First-principles data

[HSE06] Tl₂TaTi₃C₂ (space group P3m1), at 1.5 GPa: mean atomic volume = 15.0 Å3/atom
[HSE06] LaPtSbO6 (space group P312): mean atomic volume = 13.8 Å3/atom
[MACE-MPA-0+D3(BJ) (machine-learned potential)] PNO₂F₆ (space group C2/m): mean atomic volume = 13.0 Å3/atom
[SevenNet-0+D3(BJ) (machine-learned potential)] CTe₂ (space group P4₂/mnm): mean atomic volume = 33.7 Å3/atom
[SevenNet-l3i5 (machine-learned potential)] Ag2CuGeSe4 (space group I-4): mean atomic volume = 25.0 Å3/atom
[CHGNet 0.3.0 (machine-learned potential)] α-Sr2VO4 (space group I4/mmm), -0.75% biaxial strain in the (001) plane: mean atomic volume = 13.6 Å3/atom; vs measured: unstrained Sr2VO4 (I4/mmm): volume = 13.22 Å³/atom (diffraction)
[PBEsol] SnCuLiTe₃ (space group P2₁/m): mean atomic volume = 26.1 Å3/atom
[PBEsol] CuFeAg₂P₂O₈ (space group P-4), +3% uniaxial strain along [001]: mean atomic volume = 13.3 Å3/atom
[PBEsol] GePb₈C (space group R3m): mean atomic volume = 34.2 Å3/atom
[PET-OMat-S (machine-learned potential)] SnCoMn₂ (space group F-43m), at 15 GPa: mean atomic volume = 12.4 Å3/atom
[r2SCAN] C40 TiSi₂ (space group P6₂22): mean atomic volume = 14.0 Å3/atom; vs measured: TiSi2 (Fddd): volume = 14.14 Å³/atom (diffraction)
[r2SCAN] MgB₄ (space group Pnma): mean atomic volume = 8.9 Å3/atom; vs measured: volume = 9.04 Å³/atom (diffraction)
[MACE-MPA-0+D3(BJ) (machine-learned potential)] 51R-SiC (space group R3m), +1.2% uniaxial strain along [0001]: mean atomic volume = 10.4 Å3/atom; vs measured: unstrained SiC (51-layer polytype, R3m): volume = 10.34 Å³/atom (diffraction)
[LDA] AlGa₂N₂P (space group Imm2): mean atomic volume = 13.6 Å3/atom
[MACE-MPA-0 (machine-learned potential)] elpasolite ScNaCs₂Cl₆: mean atomic volume = 30.3 Å3/atom
[HSE06] PdCaSb (space group P6₃/mmc): mean atomic volume = 25.2 Å3/atom
[vdW-DF3-opt1] AsNS2F6 (space group C2/m): mean atomic volume = 15.2 Å3/atom
[PBEsol] MnCs₂Cl₄ (space group I4/mmm) (remark: not the ground state): mean atomic volume = 30.6 Å3/atom
[GAM] In₂La (space group Cmmm) (remark: doubtful: it relaxed to a cell whose proportions differ from the given one's by over 8%): mean atomic volume = 29.1 Å3/atom
[PBEsol] HfLi₄S₄ (space group I-42m): mean atomic volume = 21.2 Å3/atom
[Stillinger-Weber (force field)] ordered HgS₀.₂Se₀.₂Te₀.₆ (space group R3m), +1.6% biaxial strain in the (0001) plane: mean atomic volume = 31.2 Å3/atom
[PET-OMat-S (machine-learned potential)] YbIn2O4 (space group C2/m): mean atomic volume = 15.3 Å3/atom
[r2SCAN] Co3Pt4Cu5 (space group P3m1), +1.5% uniaxial strain along [11-20]: mean atomic volume = 13.0 Å3/atom
[HSE06] AlAgSe₂O₈ (space group C2/m), at 4 GPa: mean atomic volume = 12.3 Å3/atom
[MACE-MPA-0 (machine-learned potential)] CrMo₅ (space group C2/m): mean atomic volume = 15.1 Å3/atom
[r2SCAN+rVV10] In₅B₂N₅P₂ (space group R3m): mean atomic volume = 14.3 Å3/atom
[r2SCAN] Nb₂SnO₆ (space group C2/c), +4.5% biaxial strain in the (001) plane: mean atomic volume = 13.8 Å3/atom; vs measured: unstrained Nb2SnO6 (C2/c): volume = 12.87 Å³/atom (diffraction)
[r2SCAN] ZnNi₂Sc₂ (space group Immm), at 6 GPa: mean atomic volume = 15.0 Å3/atom
[rVV10] C₁₂H₁₂N₂Te₂ (space group P-1): mean atomic volume = 11.3 Å3/atom; vs measured: volume = 11.63 Å³/atom (93 K, diffraction)
[r2SCAN] InNa₃Cl₆ (space group R3), at 2 GPa: mean atomic volume = 23.3 Å3/atom
[r2SCAN+D3(BJ)] Sb₄S₃ (space group R-3m): mean atomic volume = 26.2 Å3/atom
[HSE06] CoZrSi (space group Pnma), +2.4% biaxial strain in the (010) plane: mean atomic volume = 14.9 Å3/atom